First-principles data

1. A15 V$_3$Al, substitutional indium on the aluminum site, 25% In-doped: r2SCAN electronic DOS in a window of about ±0.4 eV centered on the Fermi energy 1.299 states/eV per atom
2. Mg5MnS6 in C2/m, Bi substituting for Mn, 1 in 4: r2SCAN+rVV10 (remark: doubtful: the run may have ended in a false, metastable or unconverged electronic or spin state) total spin magnetic moment of the cell 15.94 μB
3. Rh$_5$Sn in #65: SevenNet-l3i5 (machine-learned potential) lowest optical phonon frequency at Γ (imaginary shown as negative) 74.50 1/cm
4. CaHf$_4$S$_8$ in #166, substitutional niobium on the hafnium site (site 1 of 2), 1 out of 8: PET-OMat-S (machine-learned potential) ΔE$_{sub}$ 1.74 eV
5. La$_4$RuIr in #65, (100) surface plane, slab thickness = 14.1 Å: PBEsol electronic DOS in a window of about ±0.2 eV centered on the Fermi energy 0.698 states/eV per atom
6. GdBiO3 in Cm, N substituting for O (site 4 of 4), 8.33% N: HSE06 calculated energy of the lowest unoccupied state relative to the highest occupied state 2.505 eV, total spin magnetic moment of the cell 29 μB, largest atomic spin magnetic moment 6.926 μB
7. SrCuCrAs$_2$ in #119, (100) surface plane, slab thickness = 6.0 Å: r2SCAN vacuum work function 3.70 eV
8. RhCu3Al6 in P3m1, (11-20) surface, 6.2 Å film: r2SCAN average nearest-neighbor distance 2.458 Å, film thickness measured between the outermost atomic centers 4.295 Å, shortest nearest-neighbor distance 2.394 Å
9. germanium selenide in #44, (010) surface plane, slab thickness = 15.8 Å: HSE06 calculated energy band gap 1.14 eV [lab value: bulk GeSe (Pnma): band gap 1.2 eV (optical)]
10. CoRh$_3$Ni$_4$Cu$_6$ in #6: PET-OMat-S (machine-learned potential) ΔE$_f$ 0.05 eV per atom
11. Ta$_2$Ru$_3$Al in #123, (101) surface plane, slab thickness = 11.8 Å: r2SCAN+rVV10 electronic DOS in a window of about ±0.2 eV centered on the Fermi energy 0.505 states/eV per atom
12. Y$_2$PtAl$_6$Ge$_4$ in #166, neutral platinum antisite on the germanium site (7-fold site), 52-atom host supercell: r2SCAN average displacement of first-nearest-neighbor atoms away from the defect site -0.092 Å, maximum host-atom displacement Δr$_{max}$ 0.119 Å